## (001)-oriented Br2 In1 surface (space group Pnna), slab thickness = 5.2 Å
DFT-PBEsol results
calculated band gap: 2.60 eV

## Bi1 F1 S1, point defect O_S in a sheet, O doping level: 25%
DFT-HSE06 results
vertical height h between the lowest and highest atoms: 2.616 angstrom
average distance from the impurity site to the 3 nearest atoms: 2.272 angstrom
relative change in area per atom: -3.091 %

## CsCl-type RuSi (space group Pm3̄m), point defect Mn_Ru, substitution level 1/16
DFT-r2SCAN results
average DOS within approximately ±0.4 eV of the Fermi level: 0.134 states/eV per atom

## B1 InN, point defect Ga_In, substitution level 1/16
DFT-HSE06 results
calculated widest gap in the density of states around EF: 1.004 eV
calculated energy gap between occupied and unoccupied states: 1.004 eV
measured: undoped InN (P63mc): band gap 0.7 eV (photoluminescence)

## Ag1 Al5 Ni4 (space group P4/mmm)
optB86b-vdW results
average DOS within approximately ±0.2 eV of the Fermi level: 0.368 states/eV per atom

## Ag1 Ga2 Li1 Se4 (space group I4̄), neutral point defect Se_Ag, 32-atom host supercell
DFT-HSE06 results
calculated widest gap in the density of states around EF: 1.203 eV
calculated energy gap between occupied and unoccupied states: 1.203 eV
cell spin magnetic moment: 1 Bohr magnetons
maximum local spin moment: 0.396 Bohr magnetons
measured: undoped Li0.5Ag0.5GaSe2 (alloy, I-42d): band gap 2.2 eV

## (101)-oriented Mo1 Pt5 V4 surface (space group P4/mmm), slab thickness = 10.6 Å
DFT-PBEsol results
surface energy γ: 2.97 J/m2

## Cs1 F5 Pd2 (space group C2/c), neutral point defect Hᵢ, 32-atom cell, μi = μi(pure element)
DFT-r2SCAN results
remark: doubtful
E_f: -1.08 eV

## Fe5Pt4Pd (space group P2/m)
DFT-r2SCAN results
average DOS within approximately ±0.2 eV of the Fermi level: 0.623 states/eV per atom
spin polarization ratio near the Fermi energy: -55.79 %
modulus of rigidity (Hill average): 83.08 GPa
Hill Young's modulus EH: 220.0 GPa
maximum local spin moment: 3.311 Bohr magnetons
Poisson's ratio from the Hill-averaged bulk and shear moduli: 0.324

## Ti2CoGe (space group Pmc21)
PET-OMat-S (machine-learned potential) results
V/N: 15.0 Å3/atom

## PdNb2S3Se3 (space group Cm)
r2SCAN+D3(BJ) results
lattice constant a: 12.23 angstrom
cell length b: 3.314 angstrom
c-axis lattice parameter: 10.22 angstrom
density: 5.600 g/cc
⟨dNN⟩: 2.442 angstrom
conventional unit-cell parameter β: 116.5 deg

## ZnTiF6 (space group Fm-3m), neutral Ti interstitial, 32-atom cell
PBEsol+SOC results
cell spin magnetic moment: 3.998 Bohr magnetons
maximum local spin moment: 1.628 Bohr magnetons
magnitude of the largest atomic orbital magnetic moment: 0.098 Bohr magnetons

## Rh6Zn5B (space group Immm), (010) surface, 8.9 Å film
HISS results
average DOS within approximately ±0.2 eV of the Fermi level: 0.316 states/eV per atom

## Ca2 Cd1 I6 (space group P3̄1m), neutral point defect Caᵢ, 27-atom cell, μi = μi(pure element)
DFT (LDA) results
remark: doubtful: it includes the strain energy of another functional's geometry
E_f: -0.82 eV

## (110)-oriented thortveitite-type Sc₂Ge₂O₇ surface, slab thickness = 15.4 Å
TM results
E_vac − E_VBM: 7.28 eV

## (110)-oriented C1 N2 Nb2 Ti1 surface (space group I4/mmm), slab thickness = 4.3 Å
DFT-HSE06 results
electron work function: 2.87 eV